Simulation summary

| Crystal | Symmetry | System | lab value | Theory | Remark | Result |
|---|---|---|---|---|---|---|
| WTaTe$_4$ | - | freestanding sheet, under an in-plane biaxial strain of +1.5% | - | LDA | - | electronic density of states near the Fermi level (within about 0.2 eV) 0.323 states/eV per atom; mean in-plane stress (σ$_{xx}$ + σ$_{yy}$)/2 (negative in compression) 1.831 N/m |
| NiAs-type CrSb | P63/mmc | -1% uniaxial strain along [11-20] | unstrained CrSb (B8_1 (NiAs type), P63/mmc): ordered moment = 2.7 μB (for Cr, given as 2S, below Neel point, neutron diffraction) | PBE | - | electronic density of states near the Fermi level (within about 0.2 eV) 0.553 states/eV per atom; Fermi velocity averaged over the Fermi surface 4.687 10⁵ m/s; spin polarization near the Fermi level 34.20 %; largest atomic spin magnetic moment 2.849 Bohr magnetons; E$_{strain}$ 0.598 meV/atom; uniaxial stress (tension positive) -0.863 GPa |
| Tl$_3$Al | P$\bar{6}$m2 | at 1 gigapascals | - | PW91 | doubtful | electronic density of states near the Fermi level (within about 0.2 eV) 0.339 states/eV per atom |
| ordered W$_{0.5}$Mo$_{0.5}$IrCo$_2$ | Amm2 | - | - | r2SCAN | - | electronic density of states near the Fermi level (within about 0.2 eV) 0.476 states/eV per atom; spin polarization near the Fermi level 6.62 %; largest atomic spin magnetic moment 1.207 Bohr magnetons |
| ω-titanium | - | at 8 gigapascals | - | PBE | doubtful: the average over energy may be far from the value at the Fermi level itself, and can even change the other way | electronic density of states near the Fermi level (within about 0.2 eV) 0.941 states/eV per atom |
| Ga2NAs | R3m | - | - | BLYP | - | electronic density of states near the Fermi level (within about 0.2 eV) 0.151 states/eV per atom; Fermi velocity averaged over the Fermi surface 3.830 10⁵ m/s |
| Co2AgAu | P-6m2 | - | - | r2SCAN | - | electronic density of states near the Fermi level (within about 0.2 eV) 0.626 states/eV per atom; spin polarization near the Fermi level -55.91 %; largest atomic spin magnetic moment 2.050 Bohr magnetons |
| ordered Zr$_{0.4}$Ti$_{0.6}$N | R$\bar{3}$m | at 1.5 gigapascals | - | PBE | - | electronic density of states near the Fermi level (within about 0.2 eV) 0.391 states/eV per atom |
| V$_2$WCrN$_2$ | P4mm | - | - | r2SCAN | - | electronic density of states near the Fermi level (within about 0.2 eV) 0.461 states/eV per atom |
| BaLaFe$_2$O$_6$ | R32 | - | - | PBEsol+U | - | electronic density of states near the Fermi level (within about 0.2 eV) 0.106 states/eV per atom; spin polarization near the Fermi level 99.69 %; largest atomic spin magnetic moment 3.653 Bohr magnetons |
| PdNb2S6 | - | sheet | - | PBEsol | - | electronic density of states near the Fermi level (within about 0.2 eV) 0.157 states/eV per atom |
| AgIn | P4mm | started as Cmm2 | - | PBE+D3 | doubtful | electronic density of states near the Fermi level (within about 0.2 eV) 0.359 states/eV per atom |
| WMo$_2$GeSi$_5$ | Cm | -1.2% [010] uniaxial strain | - | r2SCAN | - | electronic density of states near the Fermi level (within about 0.2 eV) 0.075 states/eV per atom; E$_{strain}$ 2.812 meV/atom; uniaxial stress (tension positive) -5.465 GPa |
| GeTaCSn | P3m1 | - | - | LDA+SOC | - | electronic density of states near the Fermi level (within about 0.2 eV) 0.629 states/eV per atom |
| PdNiGe$_2$ | Pmn2$_1$ | -3.6% (001) biaxial strain | - | PW91 | - | electronic density of states near the Fermi level (within about 0.2 eV) 0.342 states/eV per atom |
| HoSb (holmium monoantimonide) | Fm$\bar{3}$m | - | ordered moment = 9.3 μB (for Ho) | PBE | - | electronic density of states near the Fermi level (within about 0.2 eV) 8.813 states/eV per atom; Fermi velocity averaged over the Fermi surface 0.322 10⁵ m/s; spin polarization near the Fermi level -96.60 %; largest atomic spin magnetic moment 3.665 Bohr magnetons |
| Au$_2$PbP$_2$ | Cmcm | (001) plane strained biaxially by +1.5%, remaining dimensions unchanged | - | PBEsol | - | electronic density of states near the Fermi level (within about 0.2 eV) 0.328 states/eV per atom; mean in-plane stress σ$_∥$ (positive = tensile) 2.995 GPa |
| Ni | Im-3m | - | Ni (Fm-3m): ordered moment = 0.62 μB (for Ni, neutron scattering) | PBEsol | - | electronic density of states near the Fermi level (within about 0.2 eV) 1.693 states/eV per atom; Fermi velocity averaged over the Fermi surface 2.670 10⁵ m/s; spin polarization near the Fermi level -57.12 %; largest atomic spin magnetic moment 0.548 Bohr magnetons; E − E$_{fcc}$ 106.4 meV/atom |
| Mn3Pt | Pm-3m | - | ordered moment = 3 μB (for Mn, give or take 0.3, at 77 K, by neutron diffraction, on a powder) | PBE | not the ground state | electronic density of states near the Fermi level (within about 0.2 eV) 1.125 states/eV per atom; Fermi velocity averaged over the Fermi surface 3.638 10⁵ m/s; spin polarization near the Fermi level 15.41 %; largest atomic spin magnetic moment 0.585 Bohr magnetons |
| Fe3Co3Mg2C2 | P4mm | -0.5% uniaxial strain along [110] | - | LDA | - | electronic density of states near the Fermi level (within about 0.2 eV) 0.811 states/eV per atom; spin polarization near the Fermi level -59.59 %; largest atomic spin magnetic moment 1.348 Bohr magnetons |
| C15 Laves phase BaPd$_2$ | - | +1.6% (001) biaxial strain | - | TPSS | doubtful | electronic density of states near the Fermi level (within about 0.2 eV) 0.220 states/eV per atom |
| RuCo$_3$Si$_4$ | R3 | +3% (10$\bar{1}$0) biaxial strain | - | PBEsol | - | electronic density of states near the Fermi level (within about 0.2 eV) 0.571 states/eV per atom; spin polarization near the Fermi level -37.32 %; largest atomic spin magnetic moment 0.285 Bohr magnetons; mean in-plane stress σ$_∥$ (positive = tensile) 11.18 GPa |
| RbCuAlN$_2$ | P$\bar{4}$m2 | +1% (001) biaxial strain | - | LDA | - | electronic density of states near the Fermi level (within about 0.2 eV) 0.656 states/eV per atom; largest atomic spin magnetic moment 0.000 Bohr magnetons |
| AgCu$_5$AlSn | R3m | - | - | r2SCAN | - | electronic density of states near the Fermi level (within about 0.2 eV) 0.239 states/eV per atom |